crystal  symmetry  case  method  remark  result  experimental value
Ag2RhBr6  P-31m, No. 162  2D form, 1-layer slab  DFT-PBEsol  doubtful: it includes the strain energy of another functional's geometry  formation energy -0.47 eV per atom  -
Ca3In12Sn  P4/mmm, No. 123  -  optB88-vdW  -  density of states within about 0.4 eV of the Fermi level 0.493 states/eV per atom  -
(100) La5PAs4 surface  Immm, No. 71  d_slab = 4.3 Å  DFT-HSE06  -  computed band gap 1.43 eV  -
(001) ScPdP surface  Pnma, No. 62  d_slab = 11.2 Å  DFT-HSE06  doubtful: it includes the strain energy of another functional's geometry  surface energy 1.90 J/m²  -
Hf8CN5  Cm, No. 8  -  DFT-PBEsol  -  density of states within about 0.4 eV of the Fermi level 0.461 states/eV per atom  -
Cs2PbPdCl6  Fm-3m, No. 225  neutral O interstitial (O_i), 40-atom cell, chemical potentials of the pure elements  DFT-PBEsol  -  formation energy 0.87 eV  -
NaLiBa2H6  P4/mmm, No. 123  neutral Na on the Li site (Na_Li), 40-atom cell, chemical potentials of the pure elements  DFT-PBEsol  -  formation energy 0.97 eV  -
Ba2ScIrO6  Fm-3m, No. 225  -  DFT-PBEsol  -  density of states within about 0.4 eV of the Fermi level 0.434 states/eV per atom; spin polarisation near the Fermi level -17.70 %; largest spin moment on one atom 0.788 μB  -
TaNbS4  I41md, No. 109  -  HISS  doubtful: the cells may differ in a second way, such as a distortion that only some of them made, so their differences needn't come from the stated change  volume 20.4 Å³ per atom  -
Sc3PdGa5  P-62m, No. 189  -  r²SCAN+SOC  -  density of states within about 0.4 eV of the Fermi level 0.265 states/eV per atom  -
MnSb2O6  P-31m  -  N12  -  computed band gap 0.54 eV  MnSb2O6 (P321): band gap = 1.78 eV (nanostructure, photoacoustic spectroscopy)
In3Al2AsSb4  C2  -  mBEEF  doubtful: it includes the strain energy of another functional's geometry  formation energy -0.27 eV per atom  -
(010) NiIn2 surface  Fddd, No. 70  d_slab = 4.7 Å  DFT-HSE06  -  density of states within about 0.2 eV of the Fermi level 0.505 states/eV per atom  -
SnGe10Si  P3m1  neutral Sn vacancy, 48-atom cell, from the pure elements  DFT-PBEsol  doubtful  formation energy 1.31 eV  -
TaCo4Ga3  I4/mmm  -  DFT-r2SCAN  -  formation energy -0.28 eV per atom  -
Fe2TlS2  I4/mmm  (100) surface, 3.6 Å film  DFT-HSE06  doubtful: it includes the strain energy of another functional's geometry  surface energy 0.89 J/m²  -
CsGaBr4  Pnma  (100) surface, 18.2 Å film  PET-MAD-S 1.6 (machine-learned potential)  -  surface energy 0.11 J/m²  -
SrPdAuSi2  I-4m2, No. 119  -  PBEsol+DMFT  -  largest lasting moment of a d shell in the paramagnet 0.024 μB; largest instantaneous moment of a d shell 0.676 μB  -
Bi2Al4O9  Pbam  Cr substituting for Bi, 1 in 4  WC  -  net spin moment of the cell 3 μB; largest spin moment on one atom 2.630 μB  -
AsP  R-3m, No. 166  2D form, 3L  r²SCAN+D3(BJ)  doubtful  work function 3.91 eV  -
Ag2BiO3  Pnn2, No. 34  Br dopant on an O site (Br_O) (site 1 of 3), on 1 of 12 sublattice sites  DFT-PBEsol  -  substitution energy 0.38 eV  -
Pd3CuAgSb  Pm, No. 6  -  DFT-PBEsol  -  density 11.04 g/cm³; mean distance to the nearest neighbour 2.707 Å; mean distance from Ag to its 12 nearest neighbours 2.800 Å; mean distance from Cu to its 12 nearest neighbours 2.769 Å  -
1T-TiSe2  P-3m1  Pb substituting for Ti, 1 in 9  r²SCAN+rVV10  -  substitution energy 4.29 eV  -
HgZn3STe3  Amm2, No. 38  neutral Te monovacancy (V_Te) (next to 4 Zn), 32-atom supercell  GW (G0W0 from r²SCAN)  -  computed widest gap near the Fermi level 0.902 eV; computed gap between filled and empty levels 0.902 eV  -